{"formula": "Sr-doped polar orthorhombic HfO2 (Pca2₁) with Sr on 3.12% of cation sites and charge-compensating vacancies on 1.56% of O sites", "case": "(111) thin film under -1% biaxial strain, one quasirandom Hf31SrO63 supercell", "xc": "r²SCAN+rVV10", "remark": "not checked against measurements", "a-axis length [Å]": 5.221, "lattice parameter b [Å]": 5.005, "c-axis length [Å]": 5.049}
{"formula": "Yb-doped polar orthorhombic ZrO2 (Pca2₁) with Yb on 6.25% of cation sites and charge-compensating vacancies on 1.56% of O sites", "case": "fully relaxed, single Zr30Yb2O63 SQS", "xc": "DFT (r2SCAN)", "remark": "not checked against measurements", "a-axis length [Å]": 5.291, "lattice parameter b [Å]": 5.084, "c-axis length [Å]": 5.121}
{"formula": "wurtzite AlN with 16.7% Zn and 16.7% Zr on the cation sublattice", "case": "(0001) thin film under +1% biaxial strain, one quasirandom Al32Zn8Zr8N48 supercell", "xc": "r²SCAN+rVV10", "remark": "not checked against measurements", "a-axis length [Å]": 3.253, "c-axis length [Å]": 5.012}
{"formula": "planar-constrained layered hexagonal phase of AlN with 8.33% of the cations replaced by Mg and 8.33% of the anions by O", "case": "fully relaxed, single Al44Mg4N44O4 SQS", "xc": "DFT (r2SCAN)", "remark": "not checked against measurements", "a-axis length [Å]": 3.306, "c-axis length [Å]": 4.157}
{"formula": "GaN:Zn (layered hexagonal, planarity enforced, Zn = 6.25% of cations, compensating V_N = 2.08% of N sites)", "case": "fully relaxed, single Ga45Zn3N47 SQS", "xc": "r²SCAN+rVV10", "remark": "not checked against measurements", "a-axis length [Å]": 3.322, "c-axis length [Å]": 4.663}
{"formula": "180° polarization domain wall on the (010) plane of orthorhombic Hf0.964Si0.036O2 (space group No. 29, Pca2_1)", "case": "tetragonal distortion pattern reversed across the wall, polar layers aligned, Pbca-like at the wall, single random configuration of 168 sites", "xc": "r²SCAN+rVV10", "single-domain lattice constant a [Å]": 5.254, "lattice constant b (of a single domain) [Å]": 4.997, "c (single domain) [Å]": 5.032}
{"formula": "rutile-structured TiO2 with Ti-site Ge substitution (1 in 8 f.u.)", "case": "coherent (101) epilayer on SnO2 substrate, SG P1, ideal rutile crystal axes", "xc": "r²SCAN+rVV10", "remark": "not checked against measurements", "unit-cell dimension a [Å]": 4.736, "b [Å]": 4.747, "cell length c [Å]": 2.923, "unit-cell volume per formula unit (V/Z) [Å³]": 32.79, "max. cell-angle deviation from 90° [deg]": 3.8}
{"formula": "coherent, periodic (111) multilayer of perovskite-phase SrTiO3 and SrZrO3", "case": "(m, n) = (1, 3) cation planes, stress σ = 0, SG P21/c, pc axes a ≤ b ≤ c", "xc": "r²SCAN+rVV10", "remark": "not checked against measurements", "unit-cell dimension a [Å]": 4.044, "b [Å]": 4.055, "cell length c [Å]": 4.055, "unit-cell volume per formula unit (V/Z) [Å³]": 66.50, "mean metal–anion–metal bridging angle between octahedra [deg]": 158.9, "max. cell-angle deviation from 90° [deg]": 0.1}
{"formula": "Zn-Zr codoped zincblende GaN with 4.17% and 4.17% of the cations replaced, respectively", "case": "fully relaxed, single Ga44Zn2Zr2N48 SQS", "xc": "r²SCAN+rVV10", "remark": "not checked against measurements", "a-axis length [Å]": 4.515}
{"formula": "Gd–Sc co-doped polar o-phase Hf0.5Zr0.5O2 (Pca2_1) with Gd on 3.12% and Sc on 3.12% of cation sites, compensated by vacancies on 1.56% of O sites", "case": "fully relaxed, single Hf15Zr15GdScO63 SQS", "xc": "DFT (r2SCAN)", "remark": "not checked against measurements", "a-axis length [Å]": 5.267, "lattice parameter b [Å]": 5.059, "c-axis length [Å]": 5.098}
{"formula": "Cd-doped polar orthorhombic HfO2 (Pca2₁) with Cd on 3.12% of cation sites and charge-compensating vacancies on 1.56% of O sites", "case": "fully relaxed, single Hf31CdO63 SQS", "xc": "r²SCAN+rVV10", "remark": "not checked against measurements", "a-axis length [Å]": 5.233, "lattice parameter b [Å]": 5.018, "c-axis length [Å]": 5.062}
{"formula": "tetragonal ZnCdPt2", "sg": "No. 123", "xc": "RPBE", "unit cell dimension a [Å]": 2.977, "unit cell dimension c [Å]": 7.422, "experimental value": "a = 2.9, c = 7.24 Å (diffraction)"}